Calculated properties

Formula & Symmetry & System & Theory & Remark & Result & measured \\
\hline
ordered Ta$_{0.5}$Nb$_{0.5}$P & P$\bar{6}$m2, no. 187 & - & r²SCAN & - & enthalpy of formation -1.06 eV/atom & - \\
W2MoReSe8 & Pm & -2.4% uniaxial strain along [100] & PBE+D3(BJ) & - & maximum distance from Mo to its first-shell neighbors 2.781 Å; average transverse strain 0.681 % & - \\
FeGeSi & Ima2, no. 46 & ferromagnetic (100) planes stacked antiferromagnetically & GGA-PBE & doubtful: it includes the strain energy of another functional's geometry & energy relative to the ferromagnetically initialized state 121.6 meV per Fe atom & - \\
4H-SiC & P63mc & - & revPBE & - & cell volume per atom 10.7 Å^3/atom & SiC (24-layer polytype, R3m): volume = 10.37 Å³/atom (diffraction) \\
TiMoVN$_{3}$ & Imm2, no. 44 & at a pressure of 6 GPa & MACE-MPA-0 (machine-learned potential) & - & cell volume per atom 9.2 Å^3/atom & - \\
β-Ge$_{3}$N$_{4}$ & - & starting from the P63/m structure & r²SCAN & - & calculated minimum direct band gap 2.351 eV & - \\
AlTaCl$_{8}$ & P2, no. 3 & - & PBE+D3(BJ) & - & calculated minimum direct band gap 2.700 eV & - \\
ScAuF$_{4}$ & R$\bar{3}$m, no. 166 & - & PET-MAD-S 1.6+D3(BJ) (machine-learned potential) & - & enthalpy of formation -2.89 eV/atom & - \\
Mg$_{2}$NiH$_{4}$ & Cmmm, no. 65 & - & r²SCAN & - & cell volume per atom 9.1 Å^3/atom & Mg2NiH4 (C2/m): volume = 9.81 Å³/atom (diffraction) \\
CoPtNi$_{6}$Si$_{8}$ & Pm, no. 6 & - & MACE-MPA-0 (machine-learned potential) & - & cell volume per atom 12.4 Å^3/atom & - \\
MgAl$_{2}$CGe & P3m1, no. 156 & - & WC & - & N(E) within ~0.2 eV of E$_{F}$ 0.166 states/eV per atom & - \\
In2PAs & P-4m2 & +2% uniaxial strain along [100] & PBE+D3(BJ) & doubtful: so small a gap may close between the k-points & calculated energy gap 0.04 eV & - \\